ZnTi$_2$N (R$\bar{3}$m) | OFR2 | density of states within about 0.2 eV of the Fermi level 0.646 states/eV per atom | mean Fermi velocity 2.955 10⁵ m/s
Au$_2$Ti (I4/mmm), biaxially strained by -0.75% in the (110) plane | r2SCAN | density of states within about 0.2 eV of the Fermi level 0.457 states/eV per atom | mean Fermi velocity 3.208 10⁵ m/s | spin polarisation near the Fermi level 45.35 % | largest spin moment on one atom 0.417 μB | energy relative to the unstrained cell 2.225 meV/atom | mean in-plane stress, positive in tension -2.720 GPa
SnInAu$_2$ (R$\bar{3}$m) | OFR2 (remark: doubtful: it relaxed to a cell whose proportions differ from the given one's by over 8%) | density of states within about 0.2 eV of the Fermi level 0.426 states/eV per atom | mean Fermi velocity 11.27 10⁵ m/s | energy relative to the Pmmn structure 66.65 meV/atom
Pd3SeS5 (R3), on the lattice of Pt3SeS5 | rev-vdW-DF2 | density of states within about 0.2 eV of the Fermi level 0.330 states/eV per atom
SnRuLa$_3$ (Pm$\bar{3}$m), at 4 GPa | optPBE-vdW | density of states within about 0.2 eV of the Fermi level 0.571 states/eV per atom
Zn$_3$Ag$_5$ (P4/mmm) | PBEsol | density of states within about 0.2 eV of the Fermi level 0.253 states/eV per atom
Ga$_2$Co$_2$ZrHfMg$_2$ (P$\bar{4}$m2), using the Mg$_2$HfZrRh$_2$Ga$_2$ cell parameters | PBEsol | density of states within about 0.2 eV of the Fermi level 0.729 states/eV per atom | spin polarisation near the Fermi level -18.05 % | largest spin moment on one atom 0.742 μB
MoTi$_2$Cd (P4/mmm) | LDA | density of states within about 0.2 eV of the Fermi level 0.891 states/eV per atom | mean Fermi velocity 3.182 10⁵ m/s
Al$_5$NiPtRu$_3$ (P4mm), +1.5% shear deformation between [001] and [100] | r²SCAN+SOC | density of states within about 0.2 eV of the Fermi level 0.384 states/eV per atom
Sc3NiZn2 (P-3m1) | LDA | density of states within about 0.2 eV of the Fermi level 0.727 states/eV per atom
Cu$_4$LiS$_4$ (P$\bar{3}$m1) | r2SCAN | density of states within about 0.2 eV of the Fermi level 0.240 states/eV per atom
CuUSb$_2$ (P4/nmm) | HISS | density of states within about 0.2 eV of the Fermi level 0.320 states/eV per atom | spin polarisation near the Fermi level 31.75 % | largest spin moment on one atom 2.114 μB
Sn2Te3 (R-3m) | optB88-vdW | density of states within about 0.2 eV of the Fermi level 0.499 states/eV per atom
ordered Sn$_{0.5}$Ge$_{1.5}$Pb$_3$ (I$\bar{4}$m2) | MS1 | density of states within about 0.2 eV of the Fermi level 0.203 states/eV per atom
In$_3$Au$_3$Pd$_2$ (P$\bar{6}$2m) | SCAN | density of states within about 0.2 eV of the Fermi level 0.209 states/eV per atom
SnNi$_2$La$_2$SiAs$_2$ (P4mm) | HISS+SOC | density of states within about 0.2 eV of the Fermi level 0.412 states/eV per atom
NbS2, sheet | MS2 | density of states within about 0.2 eV of the Fermi level 0.631 states/eV per atom
palladium monosilicide (Pm$\bar{3}$m), at 3 GPa | r2SCAN (remark: doubtful: two programs disagree under PBEsol) | density of states within about 0.2 eV of the Fermi level 0.299 states/eV per atom | mean Fermi velocity 10.21 10⁵ m/s | enthalpy relative to the Pnma structure 322.0 meV/atom
PbMoO$_2$ (P3m1) | HSE03 | density of states within about 0.2 eV of the Fermi level 0.419 states/eV per atom | mean Fermi velocity 5.869 10⁵ m/s
uranium digermanide (Cmmm) | HSE06 | density of states within about 0.2 eV of the Fermi level 0.449 states/eV per atom | spin polarisation near the Fermi level 3.85 % | largest spin moment on one atom 1.790 μB [measured: ordered moment 1.5 μB (orthorhombic, single crystal, for U)]
Pt$_3$Ge (I4/mcm) | revTPSS (remark: doubtful: the average over energy may be far from the value at the Fermi level itself, and can even change the other way) | density of states within about 0.2 eV of the Fermi level 0.261 states/eV per atom
Ge$_3$Si$_2$C (Cm), at 12 GPa | SCAN | density of states within about 0.2 eV of the Fermi level 0.077 states/eV per atom
MoPd4Ag (Pmmm), -1.2% biaxial strain in the (010) plane | WC | density of states within about 0.2 eV of the Fermi level 0.615 states/eV per atom
Pd$_3$PuC (Pm$\bar{3}$m) | LDA | density of states within about 0.2 eV of the Fermi level 2.863 states/eV per atom | spin polarisation near the Fermi level 75.61 % | largest spin moment on one atom 4.863 μB
Ta$_3$Sb$_4$ (I4/mmm), using the Zr$_3$Sb$_4$ cell parameters | PBEsol | density of states within about 0.2 eV of the Fermi level 0.548 states/eV per atom
CoIrCr$_4$Si$_2$ (P$\bar{4}$m2) | r2SCAN (remark: doubtful) | density of states within about 0.2 eV of the Fermi level 0.413 states/eV per atom | spin polarisation near the Fermi level 74.79 % | shear modulus (Hill average) 92.16 GPa | Young's modulus (Hill average) 237.6 GPa | elastic constant C11 325.0 GPa | elastic constant C12 70.40 GPa
Ta6WPd (I4/mmm) | HISS | density of states within about 0.2 eV of the Fermi level 0.368 states/eV per atom | shear modulus (Hill average) 91.60 GPa | Young's modulus (Hill average) 242.8 GPa | elastic constant C11 382.3 GPa | elastic constant C12 167.0 GPa | elastic constant C13 188.4 GPa
PdAl6 (P4/mmm) | SOGGA | density of states within about 0.2 eV of the Fermi level 0.414 states/eV per atom
In$_2$AgAu (P3m1) | WC | density of states within about 0.2 eV of the Fermi level 0.389 states/eV per atom | mean Fermi velocity 8.053 10⁵ m/s
Ni$_7$Ag (R$\bar{3}$m) | PBEsol | density of states within about 0.2 eV of the Fermi level 1.588 states/eV per atom | spin polarisation near the Fermi level -77.31 % | largest spin moment on one atom 0.625 μB
ThCr2Si2-type Ru$_2$BaAs$_2$ | PBEsol | density of states within about 0.2 eV of the Fermi level 0.348 states/eV per atom
Ag4Co (Ibam), +0.75% uniaxial strain along [100] | HSE06 | density of states within about 0.2 eV of the Fermi level 0.266 states/eV per atom | spin polarisation near the Fermi level -7.50 % | largest spin moment on one atom 2.176 μB